Simulation summary

Measurements on GaBO3 (R-3c) find a = 4.566, c = 14.176 Å (single crystal, 100 K, single-crystal X-ray diffraction). When calcite-type GaBO3 (space group R-3c) is calculated with PBE, the density is 4.790 g/cm³, the mean NN distance is 1.513 Å, the lattice constant a is 4.626 Å, the cell parameter along the c axis is 14.43 Å and the avg. NN distance at the Ga site (6 neighbors) is 2.022 Å.
When gamma′-Pt3Al is calculated with optB88-vdW (remark: without LO-TO splitting), the highest-frequency Γ mode without LO–TO splitting is 205 cm-1.
When In8Cr4Pr (space group I4/mmm) is calculated with PBE, the ΔH_f is 0.10 eV/atom.
We ran PET-OMat-S (machine-learned potential) on Fe2RuBiO6 (space group R3) (remark: not the ground state) and found that its frequency of the lowest Γ-point optical mode (negative values denote imaginary frequencies) is 105.7 cm-1.
We ran PET-OMat-S (machine-learned potential) on Ge2SSe (space group P21/c) (remark: doubtful: it includes the strain energy of another functional's geometry) and found that its E − E(Pm ordering) is -1.849 meV per atom.
We ran TPSS on Ta3WC4 (space group P-1) (C2/m order with 42% unlike pairs) and found that its average DOS within approximately ±0.4 eV of the Fermi level is 0.319 states/eV per atom.
We ran r2SCAN on Sn2Li7 (space group Cmmm) (+0.5% uniaxial strain along [010]) and found that its maximum first-shell bond length around tin is 3.436 Å.
We ran TPSS on Sn2Cu3Ag2Pd (space group Pm) (-2.4% uniaxial strain along [100], other dimensions held) and found that its average DOS within approximately ±0.2 eV of the Fermi level is 0.315 states/eV per atom.
When ZnSiN2 (space group R3m) is calculated with revTPSS, the hole eff. mass (directional harmonic avg.) is 0.576 m₀.
When MgCdTe2 (space group P3m1) (+1.6% biaxial strain in the (0001) plane, other dimensions held) is calculated with PBEsol, the conduction-band effective mass is 0.10 m₀.
When InTe (Fm-3m) at ambient pressure is measured, the volume is 29.22 Å³/atom (diffraction). When InTe (space group Fm-3m) (at 0.5 GPa) is calculated with r2SCAN+D3(BJ), the cell volume per atom is 29.1 A^3/atom.
We ran PBEsol on a freestanding sheet of SnSe2 and found that its ionization potential is 6.09 eV.
Experimentally, MgSe (Fm-3m) has an electronic permittivity of 5.95 (rock-salt) and a refractive index of 2.44 (rock salt, at 589 nm). We ran r2SCAN on rock-salt MgSe (space group Fm-3m) and found that its mean electronic dielectric constant ε_∞ is 5.757, its n_∞ (orientational average) is 2.399 and its n_e − n_o is 0.000.
When Co3Ru5MoNb3 (space group Pmm2) (+1% uniaxial strain along [001]) is calculated with PBE, the maximum first-shell bond length around niobium is 2.938 Å and the ⟨ε_⊥⟩ is -0.357 %.
When GaP (space group P63mc) (on the lattice of GaAs) is calculated with PBEsol, the mean NN distance is 2.449 Å and the avg. NN distance at the P site (4 neighbors) is 2.453 Å.
We ran LDA on MoWSe2Te2 (space group P3m1) (+3% biaxial strain in the (0001) plane) and found that its theoretical energy band gap is 0.26 eV.
When CuPt-type AlInP2 is calculated with PBE+D3, the incompressibility is 72 GPa.
Experiment gives NaNO2 (Imm2) a formation enthalpy of -85.9 kcal/mol (298 K). When NaNO2 (space group Imm2) is calculated with PBE, the ΔH_f is -0.90 eV/atom.
Experiment gives KSbF6 (P42/mcm) at ambient pressure a = 5.16, c = 10.07 Å (single crystal, single-crystal X-ray diffraction). Experiment gives KSbF6 (cubic, Ia-3) at ambient pressure a density of 3.457 g/cm³. We ran PBEsol on tetragonal KSbF6 (space group P42/mcm) (at 10 GPa) and found that its lattice constant a is 4.953 Å, its cell parameter along the c axis is 8.749 Å, its density is 4.253 g/cm³, its mean NN distance is 1.941 Å, its shortest bond length from Sb to its first coordination sphere is 1.876 Å and its maximum first-shell bond length around antimony is 1.909 Å.
We ran SevenNet-0+D3(BJ) (machine-learned potential) on Hf2Li6O7 (space group C2/c) (+2.4% uniaxial strain along [100], other dimensions held) and found that its E_strain is 3.864 meV per atom and its σ (uniaxial, tension positive) is 4.951 GPa.
We ran MACE-MPA-0 (machine-learned potential) on NiPtGe2 (space group P21/m) (+1.5% biaxial strain in the (001) plane) and found that its E_strain is 3.570 meV per atom and its half-trace of the in-plane stress tensor (compression negative) is 2.479 GPa.
As measured, unstrained VNaO3 (C2/c) has a band gap of 3.1 eV (powder, 295 K, diffuse reflectance). When α-VNaO3 (+2% biaxial strain in the (001) plane, other dimensions held) is calculated with r2SCANh, the theoretical energy band gap is 4.36 eV.
We ran r2SCAN on WTaSi2C4 (space group P3m1) and found that its lattice constant a is 3.168 Å, its cell parameter along the c axis is 10.98 Å, its density is 8.158 g/cm³, its mean NN distance is 1.946 Å, its shortest bond length from Ta to its first coordination sphere is 2.048 Å and its maximum first-shell bond length around tantalum is 2.160 Å.
When NiFe3B4 (space group Imm2) (-1.2% biaxial strain in the (010) plane) is calculated with PBEsol, the net magnetization is 0.41 μ_B/atom.
We ran PBEsol on NbTaP2 (space group C2) (C2 order) and found that its cell volume per atom is 15.5 A^3/atom.
We ran PBE on WMo2CrN4 (space group P3m1) (-0.5% biaxial strain in the (0001) plane) (remark: doubtful) and found that its perpendicular strain ε_⊥ along the (0001) normal is 0.271 %.
We ran rev-vdW-DF2 on GaB7N8 (space group Imm2) (at 0.5 GPa) and found that its conduction-band effective mass is 0.56 m₀.
When a freestanding sheet of Sc2SeTe2 is calculated with PBEsol (remark: without LO-TO splitting), the highest-frequency Γ mode without LO–TO splitting is 256 cm-1.
When CrN (Fm-3m) is measured, the density is 6.1 g/cm³ (NaCl type, X-ray density, X-ray powder diffraction) and a = 4.148 Å (NaCl type). We ran PBEsol on rock-salt CrN (remark: not the ground state) and found that its density is 6.583 g/cm³, its mean NN distance is 2.027 Å, its lattice constant a is 4.053 Å and its avg. NN distance at the Cr site (6 neighbors) is 2.027 Å.
When NbBiLi2O6 (space group R3) is calculated with PBE, the density is 5.995 g/cm³, the mean NN distance is 1.984 Å, the lattice constant a is 5.280 Å, the cell parameter along the c axis is 14.17 Å and the avg. NN distance at the Bi site (6 neighbors) is 2.140 Å.
When NbTaRb2O6 (space group Fm-3m) is calculated with GW (G0W0@PBE), the theoretical energy band gap is 2.55 eV.
We ran PBEsol on Zn3Cd3S5Se (space group P3m1) and found that its ΔH_f is -0.67 eV/atom.